Within PET-MAD-S 1.6 (machine-learned potential), B2 TiZn (Pm-3m) (-0.8% biaxial strain in the (001) plane) is found to have a mean atomic volume of 15 Å3/atom.
As measured, unstrained TiNBr (Pmmn) has a volume of 18.26 Å³/atom (diffraction). FeOCl-type TiNBr (under uniaxial strain of -4.5% in the [001] direction) was studied in vdW-DF-C09, where its mean atomic volume equals 17 Å3/atom.
Within DFT (PBEsol), ZrSn<sub>3</sub>S<sub>8</sub> (No. 166) ((0001)-plane biaxial strain: +3%) is found to have a mean atomic volume of 24 Å3/atom.
Experiment gives ScPt (Pm-3m) a volume of 17.45 Å³/atom (diffraction). Within PET-MAD-S 1.6 (machine-learned potential), B2 ScPt is found to have a mean atomic volume of 18 Å3/atom.
Experimentally, unstrained Cs2LiYCl6 (Fm-3m) has a volume of 28.82 Å³/atom (diffraction). elpasolite Cs2LiYCl6 (Fm-3m) (+1% biaxial strain in the (110) plane) was studied in DFT (PBE), where its mean atomic volume equals 30 Å3/atom.
Within PBE+D3(BJ), HfTa<sub>2</sub>S<sub>5</sub>Se (No. 156) is found to have a mean atomic volume of 20 Å3/atom.
In the lab, unstrained Na3OCl (Pm-3m) shows a volume of 18.18 Å³/atom (diffraction). cubic antiperovskite Na<sub>3</sub>OCl ((111)-plane biaxial strain: +1%) was studied in PET-OMAD-S (machine-learned potential), where its mean atomic volume equals 18 Å3/atom.
Within rigid-ion Morse (force field), Zr<sub>3</sub>SiO<sub>8</sub> (No. 10) is found to have a mean atomic volume of 12 Å3/atom.
BiScN<sub>2</sub> (No. 12) was studied in revPBE, where its mean atomic volume equals 15 Å3/atom.
Zr3Te2S (R32) was studied in DFT (LDA), where its mean atomic volume equals 21 Å3/atom.
MoW2O9 (Cmmm) (+1.5% uniaxial strain along [001]) was studied in DFT (r2SCAN), where its mean atomic volume equals 15 Å3/atom.
Within rev-vdW-DF2, WMoTe<sub>4</sub> (No. 187) ((0001)-plane biaxial strain: +1.6%) is found to have a mean atomic volume of 26 Å3/atom.